Simulation summary

We ran HSE on CaSc2O4 in #227 and found that its computed band gap is 5.57 eV.
We ran HSE on K2LiP in #194 and found that its computed band gap is 1.36 eV.
We ran r²SCAN on Th2Os2Pb in #65 and found that its computed band gap is 0.00 eV.
As measured, GeS (orthorhombic layered alpha-GeS, Pnma) has a band gap of 1.69 eV (0 K, optical absorption). When GeS in #186 is calculated with r2SCAN+D4, the computed band gap is 0.31 eV.
We ran HSE on Rb2PtBr4 in #123 and found that its computed band gap is 2.92 eV.
We ran HSE on CsHf2N3 in #164 and found that its computed band gap is 2.05 eV.
When Mg(IO3)2 in #4 is calculated with HSE, the computed band gap is 4.91 eV.
When Mo3B2S9 in P-62m is calculated with HSE, the computed band gap is 1.73 eV.